Within PBEsol, B2 MnNi in Pm-3m is found to have a volume of 12 Å^3/atom. As measured, it has a volume of 13.23 Å³/atom (diffraction). orthorhombic Nb1 O8 Ru3 in Cmmm was studied in GFN1-xTB (tight binding), where its volume equals 11 Å^3/atom. Within PBE, an atomically thin sheet of Se6 Sn2 V1 is found to have a mean density of states in a window of roughly ±0.2 eV centred on E_F of 0.489 states/eV per atom, a spin polarization near E_F of 53.02 % and a maximum site-projected spin moment of 1.090 Bohr magnetons. Within PBEsol, rhombohedral ordered Sc₀.₅In₀.₅N in R3̄m (+1.5% biaxial strain parallel to (0001)) is found to have a lowest optical-branch frequency at the BZ center (negative for an imaginary mode) of 127.6 1/cm.